DFT results

CoNiGe2 in Pmc21 by SevenNet-0 (machine-learned potential) => formation energy from the elements -0.3 eV per atom
Sr3Fe2O5Br2 in I4/mmm, +1.5% biaxial strain in the (001) plane by PBE+D3(BJ) (remark: not the ground state) => length of lattice vector a 3.976 Å, c lattice constant 25.07 Å, mass density 5.149 g/cm³, average nearest-neighbor distance ⟨d_NN⟩ 2.317 Å, shortest center-to-vertex distance in the Sr coordination polyhedron 2.539 Å, longest Sr–neighbour distance in the first coordination sphere 2.870 Å [lab value: unstrained Sr3Fe2O5Br2 (I4/mmm): a = 3.955, c = 25.415 Å (diffraction)]
InGaSe2, two-dimensional crystal, on the lattice of InGaS2 by DFT (PBEsol) (remark: doubtful) => VBM depth below vacuum 5.3 eV
TaVSi4 in P2, +2% biaxial strain in the (100) plane, other dimensions held by DFT-LDA (remark: doubtful) => ΔE vs. the undeformed cell 16.51 meV per atom
HfZrNbN3 in P-3m1, +2% uniaxial strain along [11-20] by PET-OMAD-S (machine-learned potential) => ΔE vs. the undeformed cell 3.646 meV per atom, applied uniaxial stress (σ > 0 for tension) 5.131 GPa
Co2PdSi6 in Immm by PW91 => mean atomic volume 14 Å^3/atom
InAl2Sb3 in I-4m2, on the lattice of GaAl2Sb3 by SevenNet-l3i5 (machine-learned potential) => lowest ω_opt(Γ) (< 0 if imaginary) 37.14 cm⁻¹
SnSi2CGe2 in Imm2, -1.2% biaxial strain in the (001) plane by DFT (PBEsol) => longest Si–neighbour distance in the first coordination sphere 2.338 Å, lattice strain Δd/d_0 of the (001) planes 1.190 %
CrGeSeTe in R3m by DFT (PBE) => net spin moment 1.0 Bohr magnetons per atom
LaScAl2O6 in P4/mmm by MACE-MPA-0 (machine-learned potential) => elastic stiffness c44 97.94 GPa
CdCl2 in R-3m, +2% biaxial strain in the (0001) plane by PBE+D3 => mean atomic volume 26 Å^3/atom [lab value: unstrained CdCl2 (R-3m): volume = 24.94 Å³/atom (diffraction)]
MnWO4 in P2/c, +4.5% biaxial strain in the (100) plane by DFT (PBEsol) => mean atomic volume 12 Å^3/atom [lab value: unstrained MnWO4 (P2/c): volume = 11.53 Å³/atom (diffraction)]
WMoS3Se in P3m1, +2.4% biaxial strain in the (0001) plane by GFN1-xTB (tight binding) (remark: doubtful: it relaxed to a cell whose proportions differ from the given one's by over 8%) => hole effective mass m_h* harmonically averaged over directions 0.587 m₀, ΔE vs. the undeformed cell 12.43 meV per atom, mean biaxial stress (tension positive) 4.510 GPa
GaAl2P3 in Cmcm by DFT (PBE) => formation energy from the elements -0.2 eV per atom
AuGaTe2 in R-3m, at 1 GPa by DFT (PBE) => near-Fermi-level density of states (DOS, window half-width ≈ 0.2 eV) 0.514 states/eV per atom, average band velocity magnitude at E_F 8.285 10⁵ m/s
Na4AgCl5 in Immm, -0.5% uniaxial strain along [010] by DFT (PBE) => ΔE vs. the undeformed cell 0.121 meV per atom, applied uniaxial stress (σ > 0 for tension) -0.215 GPa
Mg3ZnO4 in Pmmm by GW (G0W0 from PBE) => theoretical electronic band gap 5.0 eV
SnSi4C5 in R3m by GFN1-xTB (tight binding) => CBM effective mass 0.62 m₀
corundum-type Lu2S3, +2% uniaxial strain along [11-20] by rSCAN => hole effective mass m_h* harmonically averaged over directions 0.523 m₀
CdZnIn4O8 in F-43m by optB88-vdW => formation energy from the elements -1.7 eV per atom
double perovskite Ca2TiSiO6, +2.4% uniaxial strain along [001] by DFT-LDA => ΔE vs. the undeformed cell 5.664 meV per atom, applied uniaxial stress (σ > 0 for tension) 7.487 GPa
LuAl2BO6 in R32 by DFT (PBEsol) => mean atomic volume 9 Å^3/atom
NbTi3Ge4 in Pmmm by DFT (PBEsol) => mean atomic volume 16 Å^3/atom
TaNbP2 in Imm2, +1% biaxial strain in the (010) plane by PET-OMat-S (machine-learned potential) (remark: without LO-TO splitting) => highest-frequency Γ mode without LO–TO splitting 378 cm⁻¹
TiPdSi2 in Pmn21 by DFT (PBE) => mean atomic volume 15 Å^3/atom
NbS2I2, two-dimensional crystal by DFT-LDA => theoretical E_g (direct) 1.528 eV
WMoSSe3 in Cm by PBE+D3(BJ) => mean atomic volume 19 Å^3/atom
TaWC2 in R-3m, -0.8% uniaxial strain along [1-100] by PET-OMat-S (machine-learned potential) => mean atomic volume 11 Å^3/atom
KNaH2S2 in Pm, -1.5% biaxial strain in the (001) plane by DFT (PBE) (remark: doubtful) => length of lattice vector a 4.163 Å
zinc blende SiGe in F-43m by DFT (PBEsol) => longitudinal sound speed in the polycrystalline material 6.342 km/s, S-wave velocity of the polycrystalline material 3.815 km/s, elastic-constant Debye temperature T_D 453.7 K
InNaO in P4/mmm by MACE-MPA-0 (machine-learned potential) => bulk modulus B_0 61 GPa
ScTiO3 in R-3c by MACE-MPA-0 (machine-learned potential) => formation energy from the elements -3.2 eV per atom